First-principles data

| formula | system | method | theoretical energy band gap [eV] | lab value |
|---|---|---|---|---|
| magnesium scandium sulfide thiospinel | ε_[001] = +1.5%, uniaxial | DFT-LDA | 1.4 | unstrained MgSc2S4 (Fd-3m): band gap = 3.0 eV (powder, 300 K, optical) |